First-principles data

According to AM05, β-triniobium octabromide (remark: it relaxed far from the starting structure) has a magnetic moment of 0.00 μ_B/atom.

Experiment gives CsB3O5 (P212121) a = 6.18, b = 8.48, c = 9.17 Å (diffraction, on the paper's own axes). According to revPBE+D3, caesium triborate (CsB3O5) (P212121, No. 19) has a unit-cell parameter a of 6.431 Å, a length of lattice vector b of 8.613 Å and a c-axis length of 9.098 Å.

According to vdW-DF-cx, Reuss's bound, as under hydrostatic pressure, barium zinc fluoride (BaZnF4) (Cmc21, No. 36) has a B0 of 53 GPa.

Measurements on LaFeO3 (Pnma) find an ordered moment of 4 μB (for Fe, 290 K, neutron powder diffraction). At the PBE0 level, orthorhombic lanthanum iron oxide shows a spin contribution to the Fe magnetic moment of 3.98 μB.